With r²SCAN, we obtain for Co2PdPt (space group P4/mmm) an average volume per atom of 13.3 Å³/atom.
Calculations on MgMoN2 (space group P63/mmc, #194) ((11-20) in-plane biaxial strain of +0.8%) with HSE03 yield a theoretical bandgap of 1.13 eV.
Calculations on ScAlBi2O6 (space group Cm) with PBEsol (remark: doubtful: the cell and its end members may not have kept one structure) yield an energy of mixing ΔE_mix (reference states: ScBiO3 and AlBiO3, both in space group C2/m) of 20.03 meV/atom.
Calculations on Ni2Co3Pd (space group P-6m2) (-0.5% biaxial strain in the (11-20) plane) with r²SCAN yield a magnetic moment per atom of 1.25 μB per atom.
Calculations on LuSbCl6 (space group C2, #5) with r²SCAN+D3(BJ) yield a theoretical Eg^dir of 3.867 eV.
With MACE-MPA-0 (machine-learned potential), we obtain for CsKS (space group P42/mmc, #131) a C11 of 18.80 GPa, a C12 of 12.13 GPa, a C13 of 5.37 GPa, a C33 of 27.15 GPa and a C44 of -2.89 GPa.
Calculations on Ni3PdAg (space group C2/c, #15) with PBEsol (remark: doubtful: it relaxed to a cell whose proportions differ from the given one's by over 8%) yield a magnetic moment per atom of 0.39 μB per atom.
With PBEsol, we obtain for B2 MnRh a formation enthalpy of -0.09 eV per atom.
Calculations on Cs2BaMg2S4 (space group C2/m, #12) with PBEsol yield a Debye temperature derived from elastic moduli of 206.3 K.
With PBEsol+DMFT, we obtain for CrB2 (space group P63/mmc) a maximum long-time d-shell magnetic moment in the paramagnetic phase of 0.168 μ_B, a largest equal-time local magnetic moment of any d shell of 1.859 μ_B and a mass enhancement factor of 1.215.
With PBEsol, we obtain for zvyagintsevite (Pd3Pb) an average volume per atom of 16.5 Å³/atom. Experiment gives it a volume of 16.16 Å³/atom (diffraction).
Calculations on Rh3Pt6Zn2Cd (space group C2/m, #12) with r²SCAN yield an average bond length from Zn to its 12 closest atoms of 2.741 Å and an average bond length from Cd to its 12 closest atoms of 2.780 Å.
Calculations on YSc2GaC (space group P4/mmm) with PBEsol (remark: without LO-TO splitting) yield a maximum zone-center phonon frequency (no LO-TO splitting) of 461 cm⁻¹.
With LDA, we obtain for CoSi2 (space group I4/mcm) (at 6 GPa) (remark: without LO-TO splitting) a maximum zone-center phonon frequency (no LO-TO splitting) of 465 cm⁻¹.
With PET-MAD-S 1.6 (machine-learned potential), we obtain for PtSnS (space group Pca21, #29) an incompressibility of 115 GPa.
Calculations on aluminum(III) oxide (space group Cmc21, #36) with r²SCAN yield a theoretical bandgap of 4.96 eV. Experimentally, Al2O3 (phase not stated) has a band gap of 8.85 eV (perpendicular orientation).
Calculations on LiBeP (space group R-3m, #166) with SCAN+rVV10 (remark: doubtful: the cell isn't fully relaxed) yield a me* of 0.32 mₑ.
Calculations on BaSm2O3 (space group P-3m1, #164) with MACE-MPA-0 (machine-learned potential) (remark: without LO-TO splitting) yield a maximum zone-center phonon frequency (no LO-TO splitting) of 314 cm⁻¹.
With LAK, we obtain for YCoAl2 (space group Cmcm, #63) a DOS near EF (about ±0.2 eV) of 0.713 states/eV per atom.
Calculations on ordered Ga0.8Al0.2N (space group I-4m2, #119) (pressure: 2 GPa) with r²SCAN yield an average volume per atom of 11.1 Å³/atom.
With r²SCAN, we obtain for ZnHfN2 (space group R-3m) a me* of 0.56 mₑ.
With r²SCAN+D3(BJ)-ATM, we obtain for RbCdBiI6 (space group P312, #149) (pressure: 3 GPa) a theoretical bandgap of 2.92 eV.
With PBEsol, we obtain for Au4Ni3 (space group I4/mmm, #139) an incompressibility of 189 GPa.
Calculations on Pt7Ni (space group Fm-3m) with EAM (force field) yield an incompressibility of 282 GPa.